We ran PBEsol on ordered Sn0.75Ge0.25 (space group C2/m) (+0.75% uniaxial strain along [100]) and found that its density of states within about 0.2 eV of the Fermi level is 0.457 states/eV per atom, its energy relative to the unstrained cell is 0.303 meV/atom and its uniaxial stress, positive in tension is 0.623 GPa.

We ran PBE on Li2Ag3In3 (space group Cm) and found that its energy of formation is -0.2 eV/atom.

Experiment gives unstrained Tl2CdSnTe4 (I-42m) a volume of 32.02 Å³/atom (175 K, diffraction). We ran MACE-MPA-0 (machine-learned potential) on thallium cadmium tin telluride (Tl2CdSnTe4) (space group I-42m) (+1.5% uniaxial strain along [110]) and found that its volume is 35 Å³/atom.

When calomel (HgCl) (on the lattice of HgBr) is calculated with PBEsol+D3(BJ) (remark: doubtful: it relaxed to a cell whose proportions differ from the given one's by over 8%), the lowest optical phonon at the zone centre (negative if imaginary) is 27.62 cm⁻¹.

We ran PBEsol on the Mg-Pd-Zn compound Mg2PdZn (space group P4/mmm) (-2% uniaxial strain along [110]) and found that its lattice constant a is 3.170 Å, its lattice constant c is 6.438 Å, its density is 5.657 g/cm³, its mean distance to the nearest neighbour is 2.721 Å, its shortest distance from Zn to its first shell of neighbours is 2.796 Å and its longest distance from Zn to its first shell of neighbours is 3.219 Å.

When the Ba-La-Li compound BaLaLi10 (space group Pmmm) is calculated with PBEsol, the density of states within about 0.4 eV of the Fermi level is 0.870 states/eV per atom.

We ran PBEsol on WMoO6 (space group P4cc) (-1.5% biaxial strain in the (001) plane) and found that its volume is 13 Å³/atom.

We ran PBE+D3(BJ) on NbSSe (space group P3m1) and found that its volume is 19 Å³/atom.

When calcium zinc arsenide (CaZn2As2) (space group P-3m1) (on the lattice of SrZn2As2) is calculated with PBE, the calculated smallest direct gap is 0.279 eV.

We ran vdW-DF2 on chromium oxide (CrO3) (space group Ama2) (-1.2% biaxial strain in the (001) plane) (remark: doubtful: the k-points may have missed a band edge, or a crossing of bands) and found that its mean electron mass is 5.36 m_e.

We ran PBE+U on Ba1 O9 Si3 V1 (space group Cc) and found that its net moment is 0.1 μB/atom.

When B4 C4 Mg1 Pb1 (space group P2/m) is calculated with SevenNet-0 (machine-learned potential), the energy of formation is 0.0 eV/atom.

When Ba1 Bi1 Na1 O6 Ti1 (space group F-43m) (+2% uniaxial strain along [001]) is calculated with PBE, the volume is 14 Å³/atom.

When As2 Pb4 S5 Te2 (space group R-3m) is calculated with rev-vdW-DF2 (remark: doubtful: the gap is so narrow that the bands may be inverted), the mean electron mass is 0.12 m_e.

When the Ta-W-Ti compound TaW4Ti3 (space group Cmmm) is calculated with r2SCAN, the density is 13.40 g/cm³, the mean distance to the nearest neighbour is 2.729 Å, the lattice constant a is 3.179 Å, the lattice constant b is 4.547 Å, the lattice constant c is 18.17 Å and the mean distance from the Ti site to its 8 nearest neighbours is 2.785 Å.

We ran PBE0 on rutile-type MgH2 (at 4 GPa) and found that its calculated smallest direct gap is 6.682 eV.